First-principles data

| compound | space group | case | lab value | functional | remark | result |
|---|---|---|---|---|---|---|
| dysprosium vanadate | I4_1/amd, tetragonal | - | ordered moment = 9 μB (for Dy, 1.85 K) | r2SCAN meta-GGA | - | largest local magnetic moment (spin contribution) 4.858 μ_B |
| Ba2MnS3 | Pnma, orthorhombic | - | ordered moment = 3.38 μB (orthorhombic Pnma, single crystal, for Mn, 4 K, single-crystal neutron diffraction) | PBEsol+SOC | not the ground state | largest local magnetic moment (spin contribution) 4.144 μ_B; maximum absolute site-resolved orbital moment m_orb 0.006 μ_B |
| MgMn2Cl6 | C2/m, monoclinic | - | - | HSE06 hybrid DFT | not the ground state | largest local magnetic moment (spin contribution) 4.612 μ_B |
| GdCu4In | F-43m, cubic | - | ordered moment = 6.9 μB (for Gd, 2 K, hot-neutron powder diffraction) | DFT-LDA | doubtful | largest local magnetic moment (spin contribution) 6.912 μ_B |
| Na2Li2NpO5 | Cm, monoclinic | - | - | PBEsol+U | - | largest local magnetic moment (spin contribution) 0.986 μ_B |
| VMnAl2 | F-43m, cubic | (110) surface, 12.4 Å film | - | r2SCAN+rVV10 | doubtful | largest local magnetic moment (spin contribution) 3.355 μ_B |
| Y2Mo2O7 | I4_1/amd, tetragonal | - | - | HSE06 hybrid DFT | - | largest local magnetic moment (spin contribution) 1.328 μ_B |
| Mn2Ag2AlS6 | - | film, in (010) orientation,, about 10 Å thick (on the ordered crystal's own axes), with O for the outermost S | - | DFT (PBEsol) | - | largest local magnetic moment (spin contribution) 2.620 μ_B |
| chalcopyrite silver aluminium sulfide | - | Hf on the Ag site (Hf_{Ag}), 1 in 8 | - | r2SCAN meta-GGA | doubtful: differences from other cells or methods may come from unequal k-meshes, smearings or other settings | largest local magnetic moment (spin contribution) 0.997 μ_B |
| HCoO2 | R-3m, rhombohedral | neutral Co vacancy defect (Vac_{Co}), 64-atom cell | - | r2SCAN+rVV10 | doubtful: the cell's symmetry or starting geometry may have kept it from a lower structure | largest local magnetic moment (spin contribution) 0.272 μ_B |
| Cs2IrOCl5 | Cmcm, orthorhombic | (001) surface, 17.3 Å film | - | r2SCAN meta-GGA | - | largest local magnetic moment (spin contribution) 0.842 μ_B |
| osmium tetrachloride | Cmmm, orthorhombic | - | - | rVV10 | - | largest local magnetic moment (spin contribution) 1.135 μ_B |
| MnZn2N3 | Cmc2_1, orthorhombic | (100) surface, 4.7 Å film | - | r2SCAN+rVV10 | not the ground state | largest local magnetic moment (spin contribution) 1.727 μ_B |
| USbSe | P4/nmm, tetragonal | (100) surface, 6.1 Å film | - | r2SCAN meta-GGA | doubtful: differences from other cells or methods may come from unequal k-meshes, smearings or other settings | largest local magnetic moment (spin contribution) 2.512 μ_B |
| hexagonal cesium vanadium trichloride | - | - | ordered moment = 1.9 μB (CsNiCl3 type, single crystal, for V, extrapolated to 0 K) | mBEEF | not the ground state | largest local magnetic moment (spin contribution) 2.685 μ_B |
| monoclinic wolframite-type copper(II) tungstate | - | (001) surface, 10.0 Å film | - | r2SCAN meta-GGA | not the ground state | largest local magnetic moment (spin contribution) 0.684 μ_B |